DFT results

Task: estimate the PBEsol result for orthorhombic Sn8AuPd [C222].
Answer: lattice constant a 6.464 Å, lattice constant b 11.51 Å, lattice constant c 6.499 Å, density 8.608 g/cm³, mean distance to the nearest neighbour 2.794 Å and shortest distance between two atoms 2.782 Å

Q: What does PBEsol give for the (10-10) surface of 2H-SiC [P63mc] (8.0 Å film, hydrogen-capped)?
A: The electron affinity is 2.15 eV.

Task: estimate the PBEsol result for Ca3Au3PSb2 [P-6].
Answer: calculated band gap 0.00 eV

Task: estimate the PBE result for a (100) slab of tetragonal Al4GaP5 [I-4] (4.4 Å thin film).
Answer: surface energy 1.13 J/m²

Q: What does PBE+D3(BJ) give for MgSiO3 [R3c]?
A: The calculated widest gap near the Fermi level is 5.383 eV and the calculated gap between filled and empty levels is 5.383 eV.
Experimentally, MgSiO3 (enstatite, Pbca) has a band gap of 8.8 eV (300 K, normal-incidence specular reflectance).

Task: estimate the PET-OMat-S (machine-learned potential) result for Pb replacing Al (Pb_Al) (site 2 of 3) in trigonal Al3Ga3N5P [P3m1] (sublattice concentration 1/9).
Answer: substitution energy 5.21 eV

Task: estimate the PBEsol result for a (100) slab of tetragonal ZrO2 [P42/nmc] (5.4 Å thin film).
Answer: ionization energy 4.99 eV

Q: What does PBE give for a (001) slab of orthorhombic W2Ta [Fmmm] (20.3 Å thin film)?
A: The density of states within about 0.2 eV of the Fermi level is 0.563 states/eV per atom.

Task: estimate the MACE-MPA-0 (machine-learned potential) result for wurtzite CuCl.
Answer: formation energy -0.48 eV per atom
Experiment gives CuCl (F-43m) a formation enthalpy of -137.2 kJ/mol.

Task: estimate the PBE+D3(BJ) result for a sheet of rhombohedral SbGaSe2Te [R3m] (layer count 2).
Answer: mean distance to the nearest neighbour 2.759 Å, height between the outermost atoms 16.08 Å and mean spacing of the layers 9.461 Å

Q: What does HSE06@PBE give for hexagonal In2SeS [P63mc]?
A: The calculated smallest direct gap is 1.219 eV.

Task: estimate the PBEsol result for C replacing P (C_P) in orthorhombic Y2PF3 [Cmmm] (sublattice concentration 1/4).
Answer: net spin moment of the cell 1 μB and largest spin moment on one atom 0.218 μB

Q: What does PBE+D3(BJ) give for 1T-SnSe2 [P-3m1]?
A: The volume is 25.6 Å³ per atom.
As measured, it has a volume of 25.64 Å³/atom (diffraction).

Q: What does PET-OMAD-S (machine-learned potential) give for trigonal CdMgS2 [P3m1]?
A: The volume is 23.6 Å³ per atom.

Task: estimate the RPBE result for a (100) slab of orthorhombic HfO2 [Pca21] (7.8 Å thin film).
Answer: electron affinity 2.90 eV
In experiments on HfO2 (phase not stated), the electron affinity is 2.7 eV.

Q: What does PET-OMat-S (machine-learned potential) give for monoclinic GaIn5As6 [Cm]?
A: The volume is 28.6 Å³ per atom.